First-principles data

When CsInF3 (Fm-3m) is calculated with PET-MAD-S 1.6 (machine-learned potential), the volume per atom is 20.7 Å³/atom.
We ran PBE on HfZrTi2N4O2 (P1) and found that its average distance between Hf and its 6 nearest neighbours is 2.182 Å.
We ran PBEsol on monoclinic Si$_{6}$GeC$_{2}$Sn$_{3}$ (Cm) (remark: doubtful) and found that its density of electronic states g(E) within roughly 0.4 eV on either side of the Fermi level is 0.293 states/eV per atom.
When monoclinic HfO2 (P21/c) is calculated with HSE06@PBE, the calculated largest spacing between adjacent energy levels near the Fermi level is 5.816 eV and the calculated E$_{LUMO}$ − E$_{HOMO}$ is 5.816 eV. As measured, it has a band gap of 5.8 eV (monoclinic).
When the (111) surface of Ni (Fm-3m) (5.9 Å film) is calculated with MEAM (force field), the surface energy per unit area is 1.60 J m-2. In experiments on Ni (Fm-3m), the mean surface energy is 1.94 J/m² (at melting point, in vacuum, zero creep).
When a 2D form of rhombohedral SnZnSe$_{2}$ (R3m) (layer count 1) is calculated with r2SCAN+D3(BJ) (remark: doubtful), the ionization potential is 6.47 eV.
We ran r2SCAN on the (010) surface of orthorhombic TiSiO$_{4}$ (Cmmm) (d$_{slab}$ = 9.4 Å) and found that its average nearest-neighbor distance is 1.817 Å, its film thickness (nucleus to nucleus) is 8.615 Å and its shortest interatomic distance d$_{min}$ is 1.707 Å.
When monoclinic MgCd$_{4}$HgSe$_{4}$S$_{2}$ (Cm) is calculated with r2SCAN, the hole conductivity effective mass (directional harmonic mean) is 0.312 mₑ and the alloy formation enthalpy from the Cm parent compounds MgCd$_{4}$HgSe$_{6}$ and MgCd$_{4}$HgS$_{6}$ is 11.86 meV atom⁻¹.
When Zr$_\text{Nb}$ in tetragonal NbRh (P4/mmm) (1 out of 16) is calculated with r2SCAN (remark: doubtful), the substitution energy E$_{sub}$ is -0.51 eV.
When triclinic TiGeSi$_{2}$N$_{4}$O$_{2}$ (P1) is calculated with LDA (remark: doubtful: it includes the strain energy of another functional's geometry), the alloy formation enthalpy from the Cm parent compounds GeSiN$_{2}$O and TiSiN$_{2}$O is 30.02 meV atom⁻¹.
We ran PBEsol on As substituting for N in BN (F-43m) (1 in 27) and found that its substitution energy E$_{sub}$ is 9.94 eV.
We ran r2SCAN on the (10$\bar{1}$0) surface of rhombohedral RhCo (R$\bar{3}$m) (d$_{slab}$ = 4.6 Å) and found that its density of electronic states g(E) within roughly 0.2 eV on either side of the Fermi level is 0.891 states/eV per atom, its spin polarization P close to the Fermi level is -60.68 % and its largest local magnetic moment (spin contribution) is 2.247 μ_B.
When the (111) surface of Co (Fm-3m) (4.0 Å film) is calculated with PBE, the magnetic moment is 1.72 Bohr magnetons per atom.
We ran rev-vdW-DF2 on a 2D form of monoclinic SnGeSb$_{4}$Te$_{8}$ (C2/m) (layer count 1) and found that its ionization potential is 4.93 eV.
When tetragonal Ta$_{2}$TiC$_{3}$ (I4/mmm) is calculated with r2SCAN, the density of electronic states g(E) within roughly 0.4 eV on either side of the Fermi level is 0.291 states/eV per atom.
We ran PBE on 4H-SiC (P63mc) and found that its calculated bandgap is 2.22 eV. In experiments on it, the band gap is 3.3 eV (4H, approximate).
We ran revTPSS on the (11$\bar{2}$0) surface of 9R-ZnS (R3m) (d$_{slab}$ = 7.5 Å) and found that its calculated bandgap is 2.99 eV. Experiment gives bulk ZnS (phase not stated) a band gap of 3.6 eV (bulk).
We ran PBEsol on a 2D form of HfS$_{2}$ and found that its electron affinity is 5.22 eV.
We ran HSEsol on the (010) surface of orthorhombic Pb$_{5}$S$_{3}$Se$_{2}$ (Immm) (d$_{slab}$ = 12.2 Å) and found that its calculated bandgap is 1.74 eV.
When the (11$\bar{2}$0) surface of niccolite (NiAs) (d$_{slab}$ = 5.4 Å) is calculated with LDA, the density of electronic states g(E) within roughly 0.4 eV on either side of the Fermi level is 0.643 states/eV per atom.
When the (11$\bar{2}$0) surface of hexagonal MgSnN$_{2}$ (P$\bar{6}$m2) (d$_{slab}$ = 3.7 Å) is calculated with WC, the ionization potential is 4.65 eV.
When Zr$_\text{Lu}$ in CsCl-type LuAu (25% Zr substitution) is calculated with r2SCAN, the density of electronic states g(E) within roughly 0.4 eV on either side of the Fermi level is 0.609 states/eV per atom.
We ran MACE-MPA-0 (machine-learned potential) on TaNbW3 (I4mm) (remark: without LO-TO splitting) and found that its highest Γ-point phonon frequency is 237 cm⁻¹.
When PdSeS (P21/c) is calculated with PBEsol, the calculated bandgap is 0.00 eV. Experimentally, PdSeS (alloy, Pbca) has a band gap of 0.65 eV.